Within DFT-PBE, BaTe2 (I4/mcm) is found to have a magnetic moment per atom of 0.0 μB per atom. CoLi₂F₄ (Cmmm) was studied in DFT-PBE, where its maximum local magnetic moment equals 2.52 μB, its saturation magnetization equals 0.00 T and its magnetic energy difference ΔE = E_other − E_FM (lowest-energy other order) equals -1 meV per magnetic atom. Measurements on RbClO4 (Pnma) find a volume of 16.82 Å³/atom (diffraction). Within DFT-PBE, rubidium perchlorate (RbClO₄) (Cmcm) is found to have a cell volume per atom of 21 Å³ per atom. Bi₂KO₃I (P6mm) was studied in r²SCAN+rVV10, where its magnetic moment per atom equals 0.0 μB per atom. Within DFT-PBE, PtRhHfSc (F-43m) is found to have a cell volume per atom of 18 Å³ per atom. Within an independent-particle absorption spectrum (r²SCAN+D4, shifted to HSE06's gap), GaGe₂Br₇ (P-1) (gap: HSE06, wavelength: 589, thickness: 500) is found to have an Abbe no. of 15.6. Al₃GaTi₂Zr₃ (P6₃/mcm) was studied in DFT-r2SCAN, where its density equals 5.15 g/cm³, its E_hull (compound itself excluded from the hull) equals 64 meV atom⁻¹, its cohesive energy (E_coh) equals 4.91 eV/atom and its DOS(E_F) equals 0.80 per eV per atom. NbAuAl (P4122) was studied in DFT-r2SCAN, where its modulus of rigidity (G) equals 87 GPa and its E equals 224 GPa. NiO2 (Pnnm) was studied in DFT-r2SCAN, where its density equals 5.89 g/cm³, its cohesive energy (E_coh) equals 4.24 eV/atom and its DOS(E_F) equals 0.21 per eV per atom. Mn3ThN4 (I-42m) was studied in DFT-r2SCAN, where its calculated energy band gap equals 0.0 eV. Within r²SCAN+U, double perovskite TaCrCa₂O₆ is found to have an E_form of -3.2 eV/atom. NiC₂N₂ (Fmm2) was studied in DFT-r2SCAN, where its cell volume per atom equals 16 Å³ per atom. Within DFT-PBE, V₂TaB₄ (Immm) is found to have a density of 8.42 g/cm³, an E_hull (compound itself excluded from the hull) of 7 meV atom⁻¹, a cohesive energy (E_coh) of 7.07 eV/atom and a DOS(E_F) of 0.40 per eV per atom. CuAgI₂ (P-4m2) was studied in r²SCAN+rVV10, where its E_form equals -0.2 eV/atom. Within r²SCAN+U, CoMn2F6 (P-1) is found to have a cell volume per atom of 13 Å³ per atom. Within DFT-PBE, La₂O₂I (P4/nmm) (compare: mixture) is found to have an equilibrium volume V_0 (GGA-PBE) of 28.66 Å³ per atom and a formation energy ΔE_f at the Perdew–Burke–Ernzerhof level of -2.802 eV/atom. Within DFT-r2SCAN, Ca2SiO4 (Fddd) is found to have a magnetic moment per atom of 0.0 μB per atom. K2MnO4 (C2/m) was studied in r²SCAN+U+rVV10, where its maximum local magnetic moment equals 0.82 μB, its saturation magnetization equals 0.00 T and its magnetic energy difference ΔE = E_other − E_FM (lowest-energy other order) equals -1 meV per magnetic atom. Within DFT-HSE06, BaNiAs2 (Cmcm) is found to have a calculated direct band gap of 0.99 eV. VTiLuB₆ (P6/mmm) was studied in DFT-r2SCAN, where its modulus of rigidity (G) equals 241.7 GPa and its E equals 543 GPa. GaMn₂ThGe (P4/nmm) was studied in DFT-r2SCAN, where its magnetic moment per atom equals 0.0 μB per atom. In the lab, FeF3 (R-3c) shows a cohesive energy of 4.25 eV per atom (heats of formation). In the lab, FeF3 (hexagonal) shows a density of 3.52 g/cm³. iron trifluoride (FeF₃) (Im-3) was studied in DFT-r2SCAN, where its density equals 3.51 g/cm³, its E_hull (compound itself excluded from the hull) equals -255 meV atom⁻¹ and its cohesive energy (E_coh) equals 4.44 eV/atom. Pb₆PrLi (Fm-3m) was studied in DFT-r2SCAN, where its cell volume per atom equals 29 Å³ per atom. Within PBE+U, Hg2Fe3O2F7 (C2/m) is found to have a magnetic moment per atom of 0.0 μB per atom. Within DFT-r2SCAN, Na₂BaO₄ (C2/m) is found to have a cell volume per atom of 15 Å³ per atom. In the lab, VAuS2 (P63/mmc) shows a volume of 16.49 Å³/atom (diffraction). Within DFT-r2SCAN, VAuS₂ (R3m) is found to have a cell volume per atom of 18 Å³ per atom. In the lab, Mg2B2O5 (phase not stated) shows a Young's modulus of 264.6 GPa (single crystal, whisker, along whisker axis). Mg2B2O5 (P-1) was studied in r²SCAN+rVV10, where its modulus of rigidity (G) equals 67 GPa and its E equals 172 GPa. In experiments on CaCO3 (trigonal, R-3c), the formation enthalpy is -1207 kJ/mol. Within r²SCAN+rVV10, calcium carbonate (CaCO₃) (P2₁/m) is found to have an E_form of -2.5 eV/atom. Within DFT-r2SCAN, Ga₃Rh (Cmcm) is found to have a density of 8.31 g/cm³, an E_hull (compound itself excluded from the hull) of -5 meV atom⁻¹, a cohesive energy (E_coh) of 3.94 eV/atom and a DOS(E_F) of 0.30 per eV per atom. TcWLi₂O₆ (R3) was studied in the learned potential PET-MAD, at its own relaxed structure and not DFT's, where its MLIP-relaxed volume equals 10.01 Å³ per atom, its E_f (MLIP energies, MLIP-relaxed geometries) equals -2.060 eV/atom and its MLIP energy above competing phases (MLIP-relaxed structures) equals 135 meV atom⁻¹. LaRhTe (P63mc) was studied in r²SCANh, where its magnetic moment per atom equals 0.0 μB per atom. As measured, Ti2O3 (R-3c) has a bulk modulus of 207.6 GPa (adiabatic). Within DFT-PBE, titanium sesquioxide (Ti₂O₃) (P-4m2) is found to have a bulk modulus of 249 GPa.